Sc5Te6 in C2/m by r²SCAN+rVV10 => Sc–Te nearest-neighbor distance 2.90 angstrom
ordered Sr0.25Ca0.75S in P4/mmm, No. 123 by r²SCAN => volume 24.3 Å³/atom
GaBi in Fmmm by r²SCAN+rVV10 => reflectance at a wavelength of 450 nm 78 %, reflectance at a wavelength of 550 nm 82 %, reflectance at a wavelength of 633 nm 81 %, reflectance at a wavelength of 650 nm 80 %
sodium dihydrogen orthophosphate in P21/c, No. 14 by r²SCAN => elastic stiffness C11 70.3 GPa, elastic stiffness C12 33.8 GPa, elastic stiffness C13 25.0 GPa, elastic stiffness C22 83.6 GPa, elastic stiffness C23 22.1 GPa, elastic stiffness C33 41.5 GPa
nickelblödite (Na2Ni(SO4)2·4H2O) by r²SCAN+U => electron DOS effective mass 24 m₀, N_c at 300 K 3e+21 per cm³, E(next same-spin CB) − E(lowest CB) 0.00 eV, energy of the opposite-spin conduction band minimum above the CBM 0.94 eV, effective mass of a hole (m*_h) 15 m₀, density-of-states mass m_d* for holes 9.3 m₀
KPuO(AsO4) in C2/c, No. 15 by r²SCAN+U => volume 16.3 Å³/atom
FrEuBi in P4/nmm, No. 129 by r²SCAN+rVV10 shifted to the HSE06 gap => calculated onset–gap separation (E_onset − E_gap) 0.25 eV, photon energy at which the direct absorption coefficient reaches 10 μm⁻¹ 1.66 eV, absorption coefficient at 589 nm from direct transitions 7.3 per μm, theoretical maximum power conversion efficiency of a 0.5 μm thick solar cell from direct absorption 25.3 %
Ti3Cr8Al in R3m by r²SCAN => net spin moment 0.00 μB/atom
In3HfF7 in Cm, No. 8 by HSE06 => calculated minimum direct band gap 3.61 eV, calculated E_g (with SOC) 3.12 eV, calculated lowest direct energy gap with spin–orbit effects 3.59 eV
NaSrCeF6 in P3, No. 143 by r²SCAN+U => magnitude of the Sr quadrupole coupling constant 6.95 MHz, Sr NQR frequency ν_NQR (highest line) 1.16 MHz
KNbMoO6 in P3 by HSE06 => calculated minimum direct band gap 4.75 eV, calculated E_g (with SOC) 4.70 eV
NaTi2O2(AsO4) in C2/c, No. 15 by r²SCAN => magnitude of the Ti quadrupole coupling constant 16.6 MHz, Ti NQR frequency ν_NQR (highest line) 3.23 MHz, EFG V_zz (As) -25.7 ×10²¹ V/m², quadrupole asymmetry parameter for arsenic 0.45, magnitude of the As quadrupole coupling constant 193 MHz, As NQR frequency ν_NQR (highest line) 99.7 MHz
La3MnAl3Si2 in P-62m by r²SCAN => La 5d partial density of states at the Fermi level per eV per La atom 0.52, La 4f partial density of states at the Fermi level per eV per La atom 0.052, Mn 3d partial density of states at the Fermi level per eV per Mn atom 0.65, Al 3p partial density of states at the Fermi level per eV per Al atom 0.16, Si 3p partial density of states at the Fermi level per eV per Si atom 0.14
InNb2F11 in Ibam, No. 72 by r²SCAN => E_above_hull 40 meV/atom, E_coh 4.90 eV/atom, ρ_calc 3.34 g/cc
Ni2MnIn in Fm-3m, No. 225 by r²SCAN => net spin moment 1.21 μB/atom [expt.: saturation moment per atom 1.1 μB (powder, ground-state spontaneous magnetisation)]
Rb3SbSe4 in Pnma, 121Sb Mössbauer spectrum by r²SCAN+rVV10 => δ(Sb) relative to InSb 1.77 mm/s, quadrupole coupling eQV_zz at the Sb site 1.53 mm/s, EFG V_zz (Sb) -3.50 ×10²¹ V/m², quadrupole asymmetry parameter for antimony 0.87